Crystal & Symmetry & System & Functional & Remark & Result & observed \\
\hline
Ag$_2$MgSiSe$_2$S$_2$ & Pc & - & AM05 & - & formation energy -0.54 eV/atom & - \\
Al$_3$IrCa & I4mm & - & r²SCAN+SOC & - & density of states within about 0.2 eV of the Fermi level 0.510 states/eV per atom & - \\
InGaZnO4 & R3m & +3% shear strain between [0001] and [11-20] & GW (G0W0@r²SCAN) & - & calculated band gap 3.09 eV & unstrained InGaZnO4 (R-3m): band gap 3.5 eV (single crystal) \\
RuTeSe & Pmn2$_1$ & - & PET-OMat-S (machine-learned potential) & - & shear modulus (Hill average) 70.08 GPa; Young's modulus (Hill average) 175.2 GPa; Poisson's ratio (Hill average) 0.250; longitudinal speed of sound in a polycrystal 5.100 km/s; transverse speed of sound in a polycrystal 2.944 km/s; elastic Debye temperature 352.4 K & - \\
B3Al2As4Sb & R3m & - & hybrid DFT (HSE06) & - & transverse speed of sound in a polycrystal 3.832 km/s; elastic Debye temperature 480.8 K & - \\
Sc$_3$Na$_2$RbTe$_6$ & Cm & - & DFT (PBEsol) & - & calculated smallest direct gap 1.120 eV & - \\
In$_2$Cd$_3$O$_6$ & R3m & - & hybrid DFT (HSE06) & - & formation energy -1.26 eV/atom & - \\
SnFeMn$_2$ & F-43m & - & DFT (LDA) & - & magnetic moment 1.89 μB/atom & SnFeMn2 (alloy, P63/mmc): saturation moment per atom 1.045 μB (5 K, neutron powder diffraction) \\
CoTa$_4$Si & I422 & - & PET-OMat-S (machine-learned potential) & - & volume 15.9 Å³/atom & - \\
RhAuO$_2$ & R-3m & - & DFT (LDA) & - & elastic Debye temperature 310.3 K & - \\
AgAu$_5$ & P-62m & +2.25% shear strain between [0001] and [11-20] & PET-OMAD-S (machine-learned potential) & - & lowest optical phonon at the zone centre (negative if imaginary) 43.98 cm⁻¹ & - \\
PtLaGe$_3$ & I4mm & +3% uniaxial strain along [001] & HSE12s & - & density of states within about 0.2 eV of the Fermi level 0.188 states/eV per atom; energy relative to the unstrained cell 6.721 meV/atom; uniaxial stress, positive in tension 3.525 GPa & - \\
Al$_3$AgAs$_2$Te$_2$ & P-4m2 & -1.6% biaxial strain in the (100) plane & PET-OMAD-S (machine-learned potential) & - & volume 25.8 Å³/atom & - \\
SrIn2SnO6 & R3 & - & mBJ & - & electron effective mass 0.34 m_e & - \\
RhSrKH$_6$ & F-43m & +1% biaxial strain in the (110) plane & PBEsol+DMFT & - & largest lasting moment of a d shell in the paramagnet 0.011 μB; largest instantaneous moment of a d shell 1.052 μB & - \\
lutetium pyrogermanate & C2/m & - & DFT (LDA) & - & mean electronic relative permittivity 3.557; long-wavelength refractive index (mean over directions) 1.886 & - \\
Zn$_3$AuPd$_2$ & P4/mmm & at 2.5 GPa & DFT (PBEsol) & without LO-TO splitting & highest zone-center phonon 214 cm-1 & - \\
Ni$_2$PtMn & I-4m2 & - & DFT (r2SCAN) & - & calculated band gap 0.00 eV & - \\
MnFeLaSi$_2$ & I-4m2 & - & SCAN & - & magnetic moment 1.14 μB/atom & - \\
Sr4GeSe5 & I4 & - & DFT (LDA) & - & hole mass (harmonic mean over directions) 0.824 m_e & - \\
SnAu$_3$Sr$_2$ & R-3m & - & rev-vdW-DF2 & - & formation energy -0.64 eV/atom & - \\
Mg$_4$SSe$_2$Te & C2/m & - & DFT (r2SCAN) & - & formation energy -1.36 eV/atom & - \\
CaB$_2$HfO$_6$ & R-3c & -3.6% biaxial strain in the (0001) plane, other dimensions held & DFT (r2SCAN) & without LO-TO splitting & highest zone-center phonon 1317 cm-1 & - \\
VBa$_2$O$_4$ & I4/mmm & +2% biaxial strain in the (100) plane & MACE-MPA-0 (machine-learned potential) & - & energy relative to the unstrained cell 5.663 meV/atom; mean in-plane stress, positive in tension 2.788 GPa & - \\
IrPt2Al3 & Cmmm & - & DFT (r2SCAN) & - & density 13.01 g/cm³; mean distance to the nearest neighbour 2.620 Å; lattice constant a 4.397 Å; lattice constant b 13.24 Å; lattice constant c 2.910 Å; mean distance from the Pt site to its 8 nearest neighbours 2.647 Å & - \\
Al$_4$Ga$_3$N$_7$ & R3m & - & DFT (r2SCAN) & - & hole mass (harmonic mean over directions) 0.689 m_e & - \\
GaInS$_2$ & P2$_1$/m & +1.6% biaxial strain in the (010) plane & hybrid DFT (HSE06) & - & calculated band gap 1.59 eV & - \\
RuTa$_2$ & P-3m1 & - & HSE12 & - & calculated band gap 0.00 eV & - \\
aluminum antimonide & P4$_2$/mnm & -1.5% uniaxial strain along [110] & SCAN+rVV10 & - & volume 30.5 Å³/atom & unstrained AlSb (F-43m): volume 28.86 Å³/atom (diffraction) \\
RbH$_2$PO$_3$S & Cm & on the lattice of KH2PO3S & DFT (PBEsol) & - & calculated band gap 4.77 eV & - \\
VSc$_3$O$_4$Cl$_4$ & Fmm2 & - & DFT (LDA) & doubtful: it includes the strain energy of another functional's geometry & energy of mixing from ScOCl and VOCl in the Pmmn structure 25.64 meV/atom & - \\
Nb2MoRu9 & P-3m1 & - & WC & - & density of states within about 0.4 eV of the Fermi level 1.065 states/eV per atom & - \\